Task: estimate the HSE06 result for the (100) surface plane of AlAg2 (C2/c, #15) (film thickness 14.2 Å).
Answer: calculated band gap 0.00 eV

Q: What does r2SCAN give for a neutral Cl vacancy in Cs2NaBiCl6 (Fm-3m) (30-atom cell, from the pure elements)?
A: The formation energy is 3.15 eV.

Task: estimate the r2SCAN result for the (110) surface plane of SnS2 (I-42d, #122) (film thickness 8.1 Å).
Answer: calculated band gap 2.03 eV
When bulk SnS2 (berndtite, P-3m1) is measured, the band gap is 2.1 eV.

Task: estimate the r2SCAN result for a (010)-oriented slab of Ag3O4 (t ≈ 9 Å, outermost O atoms replaced with N).
Answer: near-Fermi-level density of states (DOS, window half-width ≈ 0.2 eV) 0.360 states/eV per atom

Q: What does r2SCAN give for a neutral Zn_Pd center in Ga2ZnPdSr (I-4m2, #119) (vs. pure elements, 25 atoms/cell)?
A: The formation energy is 0.65 eV.

Task: estimate the HSE06 result for the (010) surface plane of AlGaInP3 (Cc, #9) (film thickness 11.9 Å).
Answer: calculated band gap 1.99 eV

Task: estimate the HSE06 result for a Hf_Nb center in δ′-NbN (1 of 18 replaced) (remark: doubtful: it includes the strain energy of another functional's geometry).
Answer: substitution energy -0.74 eV

Q: What does HSE06 give for a Cl_O center (next to 4 Ca) in Ru2Ca2O7 (I41/amd, #141) (1 of 28 replaced)?
A: The substitution energy is 0.06 eV.

Task: estimate the PET-MAD-S 1.6 (machine-learned potential) result for the (010) surface plane of B3NPAs (Cm, #8) (film thickness 8.9 Å).
Answer: surface formation energy -0.14 J m-2

Task: estimate the SCAN+rVV10 result for PbLa2O5 (Pbam, #55).
Answer: formation energy -2.82 eV/atom

Task: estimate the r²SCAN+D4 result for ZnAg2La (R-3m, #166).
Answer: volume 22.3 Å³/atom

Task: estimate the HSEsol result for an atomically thin sheet of ZrS3.
Answer: ionization potential (IP) 6.66 eV

Task: estimate the r2SCAN result for a Ga_V center (4-fold site) in VSc2O5 (I-4, #82) (1 of 5 replaced).
Answer: cell parameter a 7.733 Å, c-axis length 14.48 Å, mean dopant–neighbour distance over the 4 closest atoms 1.866 Å and relative variation of the volume per atom -1.500 %

Task: estimate the r²SCAN+D3(BJ)-ATM result for a neutral Va_S center (5-fold site) in ZrBa6S8 (Fm-3m, #225) (vs. pure elements, 30 atoms/cell).
Answer: formation energy 5.02 eV

Task: estimate the rev-vdW-DF2 result for a neutral La_i center in In2Pd3La (P63/mmc, #194) (36-atom simulation cell).
Answer: near-Fermi-level density of states (DOS, window half-width ≈ 0.4 eV) 0.516 states/eV per atom

Q: What does LAK give for a neutral Va_Ni center in Ni4ScMg (F-43m, #216) (vs. pure elements, 24 atoms/cell) (remark: doubtful: it includes the strain energy of another functional's geometry)?
A: The formation energy is 1.62 eV.

Task: estimate the WC result for a (10-10) film of K2AlF6 (about 10 Å thick (on the ordered crystal's own axes)).
Answer: near-Fermi-level density of states (DOS, window half-width ≈ 0.2 eV) 1.494 states/eV per atom

Task: estimate the LDA result for an I_At center (site 1 of 4) in CdAt3 (C2, #5) (1 of 24 replaced) (remark: doubtful: it includes the strain energy of another functional's geometry).
Answer: substitution energy -0.48 eV

Task: estimate the r2SCAN result for a Ta_V center in layered perovskite VSr2O4 (1 of 5 replaced).
Answer: cell parameter a 3.850 Å, c-axis length 12.71 Å, mean dopant–neighbour distance over the 6 closest atoms 1.971 Å and relative variation of the volume per atom 2.971 %

Task: estimate the SG4 result for Ba3As2S8 (P-3m1, #164).
Answer: median energy of optical transitions 5.750 eV

Task: estimate the WC result for InAuSb (F-43m, #216).
Answer: volume 25.4 Å³/atom

Q: What does HSE06 give for PaCs2F7 (C2/c, #15)?
A: The volume is 19.0 Å³/atom.
In experiments on it, the volume is 18.07 Å³/atom (100 K, diffraction).

Q: What does r2SCAN give for a Sb_Te center (next to 3 Ti) in MnTiTe4 (P-3m1, #164) (1 of 16 replaced) (remark: doubtful: it includes the strain energy of another functional's geometry)?
A: The substitution energy is 1.16 eV.

Task: estimate the r2SCAN result for a neutral He interstitial in Ta3Nb2Au (P4/mmm) (24-atom cell, from the pure elements).
Answer: formation energy 3.17 eV

Task: estimate the HSE06 result for the (110) surface of Zr2Pt3Si4 (Cmce) (10.1 Å film).
Answer: calculated band gap 0.00 eV

Task: estimate the r²SCAN+D3(BJ)-ATM result for a Ge_Ga center in defect stannite Ga2ZnSe4 (1 of 10 replaced).
Answer: total magnetization of the cell 0.998 μB and largest single-site spin moment (m_max) 0.155 μB

Q: What does PBEsol give for an As_Se center in RuBa2O2Se2 (C2/m, #12) (with 25% arsenic)?
A: The total magnetization of the cell is 3 μB and the largest single-site spin moment (m_max) is 1.038 μB.

Q: What does PBEsol give for the (0001) surface of La3Co3Bi (P63/m) (10.6 Å film)?
A: The magnetic moment is 0.00 μB per atom.

Task: estimate the PBEsol result for a neutral In_Au center (next to 1 Au, 1 In and 6 Sn) in Sn3InAu2 (P-6m2, #187) (36-atom simulation cell).
Answer: near-Fermi-level density of states (DOS, window half-width ≈ 0.4 eV) 0.420 states/eV per atom

Task: estimate the r2SCAN result for the (100) surface of SrSiAs2O8 (C2/m) (3.9 Å film).
Answer: ionization potential (IP) 6.28 eV

Q: What does PET-OMat-S (machine-learned potential) give for OsCrTlO6 (P312, #149)?
A: The wavenumber of the lowest-lying optical phonon at the Brillouin zone centre (negative if imaginary) is 51.62 cm-1.

Q: What does PBEsol give for the (11-20) surface plane of AgScGe (P-6m2, #187) (film thickness 6.5 Å)?
A: The surface formation energy is 1.37 J m-2.